At the r2SCAN+rVV10 level, W3MoTe8 (P-6m2) shows a ρ of 8.985 g/cc, a nearest-neighbor distance averaged over all atoms of 2.722 angstrom, a unit-cell parameter a of 3.540 angstrom, a cell length c of 28.41 angstrom and a ⟨dNN⟩ (Te site, 3-fold coordination) of 2.722 angstrom.

At the PBE+D3(BJ) level, Pt3SSe5 (P3m1) (-2% biaxial strain parallel to (0001)) shows a unit-cell parameter a of 3.666 angstrom, a cell length c of 14.76 angstrom, a ρ of 9.779 g/cc, a nearest-neighbor distance averaged over all atoms of 2.487 angstrom, a minimum first-shell coordination distance d_min of Se of 2.496 angstrom and a longest center-to-vertex distance in the Se coordination polyhedron of 2.506 angstrom.

According to DFT (PBEsol), Ge11Si3 (Cm) (remark: doubtful) has an electron effective mass of 0.13 m0.

At the DFT (PBEsol) level, Sn5C4Ge (R3m) (at 5 gigapascals) shows a volumetric change of -5.417 %.

At the DFT (PBE) level, In5SbAs4 (Cm) shows a ρ of 5.349 g/cc, a nearest-neighbor distance averaged over all atoms of 2.696 angstrom, a unit-cell parameter a of 14.72 angstrom, a lattice parameter b of 4.442 angstrom, a cell length c of 10.87 angstrom and a β (conventional cell) of 119.5 degrees.

According to rev-vdW-DF2, Ge2SbGaTe5 (P3m1) (at 3 GPa) has a near-Fermi-level density of states (DOS, window half-width ≈ 0.2 eV) of 0.288 states/eV per atom.

According to PET-OMAD-S (machine-learned potential), CsCl-type cobalt aluminide (at 12 gigapascals) has an atomic volume of 11 Å³/atom.

At the LDA (VWN) level, EuCo2Si2 (I4/mmm) (-1% biaxial strain in the (001) plane) shows a maximum local spin moment of 6.534 μ_B.

At the SevenNet-0 (machine-learned potential) level, RhPtAl2 (P4/mmm) (remark: doubtful: it relaxed to a cell whose proportions differ from the given one's by over 8%) shows an atomic volume of 14 Å³/atom.

At the AM05 level, Co (Im-3m) shows an atomic volume of 11 Å³/atom. Measurements on Co (Fm-3m) find a volume of 11.13 Å³/atom (291 K, diffraction).

At the GFN1-xTB (tight binding) level, WSe3 (P4/ncc) (-1% biaxial strain in the (001) plane) shows an electron effective mass of 1.07 m0.

At the MACE-MPA-0 (machine-learned potential) level, MoCoSi (P-62m) shows a heat of formation of -0.5 eV per atom.

At the DFT (PBEsol) level, silver cobalt oxide (AgCoO2) (R-3m) (remark: doubtful: the cell is unstable against strain in DFT) shows a second-order elastic constant C11 of 314.6 GPa, a second-order elastic constant C12 of 127.6 GPa, a second-order elastic constant C13 of 80.13 GPa, a second-order elastic constant C33 of 146.6 GPa and a second-order elastic constant C44 of -20.77 GPa.

At the DFT (PBE) level, RuNiGe2 (P4/mmm) shows an atomic volume of 14 Å³/atom.

At the HSE06@PBE level, TlInClBr (P4mm) shows a theoretical bandgap energy of 1.8 eV.

At the HSE06@PBE level, Ba2OS (R-3m) (-1% biaxial strain parallel to (0001)) shows a theoretical minimum direct band gap of 3.109 eV.